Simulation summary

In experiments on SiO2 (rutile (stishovite), P42/mnm), the highest zone-centre phonon is 967 cm⁻¹ (Raman scattering). Calculations on hexagonal SiO2 in P6_322, No. 182 with r2SCAN+D3(BJ)-ATM (remark: without LO-TO splitting) yield a highest Γ-point phonon frequency of 1276 1/cm.
With PET-MAD-S 1.6 (machine-learned potential), we obtain for L12 TaCo3 (+0.75% isotropic strain within the (001) plane) (remark: without LO-TO splitting) a highest Γ-point phonon frequency of 257 1/cm.
With r2SCAN+D3(BJ), we obtain for dehydroxylated pyrophyllite (Al2Si4O11) in P-1, No. 2 (under uniaxial strain of -0.75% in the [010] direction) a largest Si–ligand distance in the first coordination shell of 1.636 Å and an avg. transverse strain εT of 0.175 %.
Calculations on CdAs2 in I4122 (-2.4% uniaxial strain along [110]) with PET-OMat-S (machine-learned potential) yield a volume of 26.2 Å³/atom.
Calculations on BeCdZnS3 in Cm with PBEsol yield a wavenumber of the lowest-lying optical phonon at the Brillouin zone centre (negative if imaginary) of 69.04 1/cm, an average electronic part of the relative permittivity of 5.999 and a n_avg (long-wavelength limit, mean over directions) of 2.449.
Calculations on trigonal Zr3V2NbN6 in P3m1, No. 156 with MACE-MPA-0 (machine-learned potential) (remark: without LO-TO splitting) yield a highest Γ-point phonon frequency of 479 1/cm.
With r2SCAN, we obtain for cubic HfPdZn2 in F-43m, No. 216 a N(E) within ~0.2 eV of EF of 0.378 states/eV per atom, a mean Fermi velocity ⟨vF⟩ of 5.149 10⁵ m/s, an orientationally averaged unscreened plasma frequency of 4.247 eV and an orientationally averaged ρλ figure of merit of 15.75 10⁻¹⁶ Ω m².
With HSE06, we obtain for orthorhombic Mg2PtPd in Cmmm, No. 65 a calculated electronic band gap of 0.00 eV.